hexagonal barium vanadium trisulfide (BaVS$_{3}$) (P6$_{3}$/mmc), [0001], [1$\bar{1}$00] shear strain component = +1.5%
functional: DFT (PBEsol)
average distance from each atom to its closest neighbor: 2.546 Å
shortest S–neighbor distance in the first coordination shell: 2.357 Å
maximum distance from S to its first-shell neighbors: 2.358 Å

orthorhombic V$_{12}$AlSn$_{3}$ (Pmmm), (100) in-plane biaxial strain of +0.75%
functional: DFT (r2SCAN)
remark: doubtful
electronic DOS in a window of about ±0.4 eV centered on the Fermi energy: 1.151 states/eV per atom

monoclinic BaNi$_{2}$As$_{2}$ (C2/m), (001) in-plane biaxial strain of -2%
functional: DFT (PBE)
electronic DOS in a window of about ±0.2 eV centered on the Fermi energy: 0.719 states/eV per atom
strain energy: 6.534 meV per atom
mean biaxial stress (tension positive): -2.528 GPa

orthorhombic Ti$_{2}$Sn$_{3}$O$_{10}$ (Cmmm), [001], [010] shear strain component = +3%
functional: DFT (PBE)
calculated E$_{g}$: 1.65 eV

PdSeS (Pca21), +2% biaxial strain in the (001) plane
functional: rev-vdW-DF2
unit cell dimension a: 5.894 Å
unit cell dimension b: 5.798 Å
unit-cell edge length c: 6.995 Å
ρ$_{calc}$: 6.042 g/cm³
average distance from each atom to its closest neighbor: 2.312 Å
shortest Se–neighbor distance in the first coordination shell: 2.273 Å

ordered AlSe$_{0.5}$S$_{0.5}$, sheet, using the Ga$_{2}$SeS cell parameters
functional: HSE06@PBE
calculated E$_{g}$: 2.93 eV

tetragonal BaCaLuAsO$_{6}$ (P4$_{2}$/mmc), (001) in-plane biaxial strain of +1%
functional: DFT (PBE)
remark: doubtful
hole effective mass m$_{h}$* harmonically averaged over directions: 1.313 mₑ
strain energy: 2.298 meV per atom

gallium(III) antimonide-I
functional: B3LYP
calculated E$_{g}$^dir: 0.979 eV
measured: band gap 0.7 eV (zincblende, 300 K)

orthorhombic dimagnesium nickel tetrahydride (Mg$_{2}$NiH$_{4}$) (Cmmm)
functional: DFT (r2SCAN)
volume: 9.1 A^3/atom
measured: Mg2NiH4 (C2/m): volume 9.81 Å³/atom (diffraction)

SnGeS2 (Pmc21)
functional: rVV10
remark: without LO-TO splitting
highest optical phonon frequency at Γ: 295 cm^-1

trigonal ordered AlAs$_{0.5}$P$_{0.5}$ (P3m1), (10$\bar{1}$0) in-plane biaxial strain of +3%
functional: DFT (PBEsol)
softest optical mode frequency at q = 0 (negative if unstable): 87.85 cm^-1

2H-germanium carbide
functional: hybrid DFT (HSE06)
calculated E$_{g}$: 3.26 eV

orthorhombic W$_{2}$MoN$_{3}$ (Amm2)
functional: MACE-MPA-0 (machine-learned potential)
remark: without LO-TO splitting
highest optical phonon frequency at Γ: 584 cm^-1

orthorhombic NbMo$_{3}$Se$_{8}$ (Pmm2), (001) in-plane biaxial strain of -1.5%
functional: PBE+D3(BJ)
strain energy: 4.105 meV per atom
mean biaxial stress (tension positive): -2.115 GPa

triclinic NaBH$_{8}$O$_{7}$ (P$\bar{1}$), (001) in-plane biaxial strain of -2%
functional: PBE+D3(BJ)
unit cell dimension a: 6.482 Å
unit cell dimension b: 6.842 Å
unit-cell edge length c: 7.331 Å
ρ$_{calc}$: 1.840 g/cm³
average distance from each atom to its closest neighbor: 1.152 Å
shortest H–neighbor distance in the first coordination shell: 0.978 Å
measured: NaBH8O7 (P-1): a = 6.837 Å (single crystal, single-crystal X-ray diffraction, on the paper's own axes); unstrained NaBH8O7 (P-1): density 1.7 g/cm³

In4Se3S (P3m1)
functional: DFT (LDA)
calculated E$_{g}$^dir: 0.273 eV